GaGe3N5 (P63/m) by r2SCAN -> volumetric mass density 5.49 g/cm3, decomposition energy ΔEd (compound minus competing phases) 81 meV per atom, cohesive energy 4.46 eV atom⁻¹
divanadium pentoxide (C2/m) by HSE06 -> calculated smallest direct band-gap energy Eg,dir 3.97 eV; vs observed: V2O5 (Pmmn): smallest direct gap = 2.3 eV (powder, diffuse reflectance)
F6 O11 P4 Zr2 (P2₁/m), (1 0 1)-oriented surface by r²SCAN+rVV10 -> surface formation energy 0.15 J/m²
silver metatitanate (Cmc2₁) by r2SCAN -> volumetric mass density 5.86 g/cm3, decomposition energy ΔEd (compound minus competing phases) 88 meV per atom